Computed values

AlSiYb (Cmcm) | r²SCAN | r2SCAN electron-phonon resistivity at 300 K in the lowest-resistivity direction: 16.42 uOhm cm | maximum-to-minimum directional resistivity ratio from the r²SCAN functional: 2.58 | resistivity due to phonon scattering at 77 K, calculated with Ziman's formula: 2.90 uOhm cm | phonon-limited (1/ρ)(dρ/dT) at T = 300 K from r2SCAN: 0.382 % per K | τ_Drude (300 K, r2SCAN): 20.7 fs | r2SCAN plasma frequency: 3.26 eV
Li5Pt2 (P4/mbm) | r2SCAN+rVV10 | spin polarization P of the electric current (P < 0 for minority spin): 0.0 % | square root of the Fermi-surface average of v_F²: 8.00 10⁵ m/s | ω_p,min over all directions: 3.30 eV | resistivity–mean free path product: 14.3 10⁻¹⁶ Ω m² | resistivity × electron MFP, best axis: 6.8 10⁻¹⁶ Ω m² | ρλ figure of merit along the least favorable axis: 31.6 10⁻¹⁶ Ω m²
Ru2TaTi (Fm-3m) | r2SCAN with the coupling to phonons | electronic heat capacity coefficient γ_el (r2SCAN functional): 11.59 mJ/(mol K²)
Ag3ClSe3Te (R3m) | r2SCAN+rVV10 | DOS effective mass of electrons m_de: 0.85 m0 | minimum directional electron effective mass: 0.39 m0 | electron effective mass in the heaviest direction: 1.05 m0 | energy separation to the next conduction band at the CBM: 0.75 eV | m*_DOS,h: 0.72 m0 | minimum eigenvalue of the hole effective-mass tensor: 0.77 m0
SrTa2O6 (P4/mmm) | HSE06 | average volume per atom: 13.6 Å3/atom [experiment: SrTa2O6 (Pnma): volume 13.12 Å³/atom (diffraction)]
Cd2ZnTeO6 (R3) | r2SCAN+rVV10 | enthalpy of formation: -1.41 eV atom⁻¹
BiISe (C2/m) | r2SCAN+rVV10 | crystal density: 6.40 g/cc | energy above the lowest-energy combination of other phases: 5 meV atom⁻¹ | crystal binding energy relative to isolated atoms: 2.72 eV atom⁻¹ [experiment: BiISe (Pnma): density 7.16 g/cm³ (298 K, X-ray)]
Ba2HfSi2O8 (P4bm) | r²SCAN | enthalpy of formation: -3.35 eV atom⁻¹
Ag2AuY2 (I4/mmm) | r²SCAN | calculated electronic band gap: 0.00 eV
BeBiF7Hg2 (Pc) | HSE06 | calculated electronic band gap: 4.76 eV
As3P (R3m) | PBEsol | calculated electronic band gap: 0.00 eV
Cl3NO3Zn2 (C2) | r2SCAN+rVV10 | highest piezoelectric coupling k² for thickness-longitudinal vibration: 4.0 % | highest longitudinal piezoelectric charge constant: 12.9 pC/N | largest e_33 over all crystal orientations: 0.22 C/m2 | maximum piezoelectric voltage constant g_33: 306.5 mV m/N | hydrostatic piezoelectric strain constant: 4.9 pC/N | largest shear piezoelectric strain constant: 32.5 pC/N